compound & symmetry & system & method & remark & result & measured \\
\hline
MoSeTe & P-6m2 & - & PBE+D3(BJ) & doubtful & electron band mass 0.47 m_e & - \\
ordered In$_{0.2}$Ga$_{0.4}$Al$_{0.4}$P & Cm & - & DFT (PBE) & - & electron band mass 0.37 m_e & - \\
SrCu$_4$CTe & R3m & - & DFT (PBE) & - & formation energy from the elements 0.2 eV/atom & - \\
ordered MgSn$_{0.5}$Ge$_{0.5}$O$_3$ & Cm & -1% biaxial strain in the (100) plane & DFT (PBEsol) & - & cell volume per atom 12 Å³/atom & - \\
InSb & - & - & optB88-vdW & - & G$_{Hill}$ 18.44 GPa; Young's modulus E in the Hill approximation 47.57 GPa; elastic stiffness coefficient c$_{11}$ 54.08 GPa; elastic stiffness coefficient c$_{12}$ 29.53 GPa; elastic stiffness coefficient c$_{44}$ 24.23 GPa; Poisson's ratio (Voigt–Reuss–Hill average) 0.290 & shear modulus = 22.1 GPa (isotropic average of measured elastic constants), Young's modulus = 61.9 GPa (zincblende, isotropic polycrystal average), C11 = 67 GPa (zincblende, single crystal, 298 K, adiabatic), C12 = 36.5 GPa (single crystal, 298 K, adiabatic), C44 = 30.2 GPa (cubic, single crystal, 298 K), Poisson's ratio = 0.298 (isotropic average of measured elastic constants) \\
ZnGeN$_2$ & P$\bar{6}$m2 & - & PBE+D3(BJ) & - & cell volume per atom 13 Å³/atom & ZnGeN2 (Pna21): volume = 11.40 Å³/atom (diffraction) \\
MoCrC$_2$ & P$\bar{3}$m1 & - & LAK & - & DOS near E$_F$ (about ±0.2 eV) 0.437 states/eV per atom; ⟨v$_F$⟩ 2.878 10⁵ m/s & - \\
ordered LaAl$_{1.5}$In$_{0.5}$ & Pmm2 & +1% biaxial strain in the (001) plane & DFT (PBEsol) & - & maximum distance from In to its first-shell neighbors 2.757 angstrom; strain along the (001) plane normal -0.498 % & - \\
ordered Mg$_{0.5}$Hg$_{0.5}$Se & R3m & - & DFT-LDA & - & softest optical mode frequency at q = 0 (negative if unstable) 31.47 1/cm & - \\
ordered Sn$_{0.5}$Si$_{0.25}$Ge$_{0.25}$Te$_2$ & Pmmm & - & DFT (PBEsol) & - & formation energy from the elements 0.2 eV/atom & - \\
Ti3Hf2C2N3 & I4/mmm & +1.6% biaxial strain in the (001) plane & DFT-LDA & - & DOS near E$_F$ (about ±0.2 eV) 0.352 states/eV per atom; E$_{strained}$ − E$_{unstrained}$ 10.41 meV per atom; average of the two in-plane principal stresses (tension taken as positive) 9.686 GPa & - \\
SnRuSr$_{2}$O$_{6}$ & #123 & - & r²SCAN+rVV10 & doubtful: it includes the strain energy of another functional's geometry & formation energy from the elements -2.3 eV/atom & - \\
Mo$_2$Co & Fm$\bar{3}$m & at 1.5 GPa & DFT-LDA & - & DOS near E$_F$ (about ±0.2 eV) 1.220 states/eV per atom & - \\
PbSnS$_2$ & - & freestanding sheet & RPBE & doubtful & IP 4.8 eV & - \\
ordered In$_{0.75}$Ga$_{0.25}$As$_{0.5}$Sb$_{0.5}$ & Cm & -1.2% biaxial strain in the (010) plane & DFT (PBEsol) & - & E$_{strained}$ − E$_{unstrained}$ 2.874 meV per atom; average of the two in-plane principal stresses (tension taken as positive) -1.145 GPa & - \\
Ta2CN & P3m1 & -1% biaxial strain in the (0001) plane & r²SCAN+D3(BJ)-ATM & - & calculated electronic band gap 0.0 eV & - \\
Li$_2$O & Pn$\bar{3}$m & - & r2SCAN meta-GGA & - & calculated electronic band gap 3.3 eV & Li2O (Fm-3m): optical gap = 6.6 eV (optical absorption) \\
ordered PbS$_{0.25}$Se$_{0.75}$ & P$\bar{6}$m2 & - & SCAN & - & cell volume per atom 35 Å³/atom & - \\
K2PdC2 & P-3m1 & +2.4% uniaxial strain along [0001], other dimensions held & vdW-DF-cx & without LO-TO splitting & highest-frequency Γ mode without LO–TO splitting 1756 1/cm & unstrained K2PdC2 (P-3m1): highest zone-centre phonon = 1850 cm⁻¹ (powder, Raman) \\
Cd2GeSiO6 & R3 & +1.6% uniaxial strain along [0001] & DFT (PBEsol) & - & E$_{strained}$ − E$_{unstrained}$ 1.743 meV per atom; σ (uniaxial, tension positive) 3.244 GPa & - \\
ordered Zr$_{0.25}$Ti$_{0.75}$O$_2$ & P$\bar{4}$m2 & - & DFT (PBEsol) & - & formation energy from the elements -3.2 eV/atom & - \\
Sb$_2$SeTe$_2$ & R3m & +1% uniaxial strain along [11-20] & r²SCAN+D3(BJ) & - & E$_{strained}$ − E$_{unstrained}$ 0.539 meV per atom; σ (uniaxial, tension positive) 0.570 GPa & - \\
RuWO5 & Amm2 & +2.25% biaxial strain in the (010) plane, other dimensions held & DFT (PBE) & - & DOS near E$_F$ (about ±0.2 eV) 0.293 states/eV per atom & - \\
TaWMo$_2$S$_8$ & P3m1 & - & DFT-LDA & doubtful: it includes the strain energy of another functional's geometry & formation energy from the elements -1.1 eV/atom & - \\
monoclinic Li2ZrO3 & C2/c & - & mBJ & - & calculated electronic band gap 4.9 eV & smallest direct gap = 5.5 eV (powder, UV-vis diffuse reflectance) \\
ScTaInC & P6$_3$mc & +1.6% biaxial strain in the (0001) plane, other dimensions held & DFT (PBEsol) & - & mean nearest-neighbour distance 2.423 angstrom; shortest C–neighbor distance in the first coordination shell 2.179 angstrom; maximum distance from C to its first-shell neighbors 2.275 angstrom & - \\
1T-PtSe$_2$ & - & +2.4% biaxial strain in the (0001) plane & optB88-vdW & doubtful: it relaxed to a cell whose proportions differ from the given one's by over 8% & DOS near E$_F$ (about ±0.2 eV) 0.219 states/eV per atom; E$_{strained}$ − E$_{unstrained}$ 12.35 meV per atom; average of the two in-plane principal stresses (tension taken as positive) 3.613 GPa & - \\
MoVS2Se2 & P3m1 & - & PBE+D3(BJ) & - & DOS near E$_F$ (about ±0.4 eV) 0.318 states/eV per atom; spin polarization around the Fermi energy -21.75 %; maximum site-projected spin moment 0.762 μ_B & - \\
HfTaN$_2$ & P$\bar{6}$m2 & - & PET-OMAD-S (machine-learned potential) & - & cell volume per atom 11 Å³/atom & - \\
AgBiPCl & - & freestanding sheet & r2SCAN meta-GGA & doubtful & conduction band minimum below the vacuum level 3.5 eV & - \\
AgCuPdSb & F$\bar{4}$3m & on the lattice of AgCuPdAl & DFT (PBEsol) & - & softest optical mode frequency at q = 0 (negative if unstable) 160.9 1/cm & - \\
Ag$_2$S & Cmcm & -1.5% biaxial strain in the (001) plane, other dimensions held & r2SCAN meta-GGA & - & E$_{strained}$ − E$_{unstrained}$ 4.593 meV per atom; average of the two in-plane principal stresses (tension taken as positive) -2.341 GPa & - \\